Calculated properties

tetragonal CsPb2Cl5 (I4/mcm), at 3 GPa by PBE => average volume per atom 27.3 Å³/atom; vs observed: CsPb2Cl5 (I4/mcm) at ambient pressure: volume = 30.19 Å³/atom (223 K, diffraction)
tungsten titanium carbide (WTi4C5) (R-3m) by PET-OMat-S (machine-learned potential) => average volume per atom 10.2 Å³/atom
galena (lead sulphide) (Fm-3m) by MS2 => average volume per atom 26.2 Å³/atom; vs observed: volume = 25.86 Å³/atom (120 K, diffraction)
Zr3Si3N8 (R-3m), under uniaxial strain of +1% in the [11-20] direction by PBEsol => average volume per atom 10.9 Å³/atom
Zr2CSi (R-3m) by PBEsol => average volume per atom 15.8 Å³/atom
VMoN2 (P63/mmc) by PET-OMat-S (machine-learned potential) => average volume per atom 9.4 Å³/atom
PdGa2 (I4/mcm) by PBEsol => average volume per atom 16.1 Å³/atom
ordered MoS1.25Se0.75 (P3m1), -1.2% biaxial strain parallel to (0001) by PET-OMat-S+D3(BJ) (machine-learned potential) => average volume per atom 17.9 Å³/atom
zirconium tungsten molybdenum sulfide (ZrWMo2S8) (Pmm2), under uniaxial strain of -2% in the [100] direction by PBE+D3(BJ) => average volume per atom 17.9 Å³/atom
rhombohedral perovskite lanthanum chromium oxide by PBEsol => average volume per atom 11.4 Å³/atom; vs observed: volume = 11.79 Å³/atom (diffraction)
AsTaO4 (Cmmm), P = 4.5 GPa by PET-OMAD-S+D3(BJ) (machine-learned potential) => average volume per atom 11.6 Å³/atom
K3PdCoO4 (Cmcm) by PBE+U => average volume per atom 17.8 Å³/atom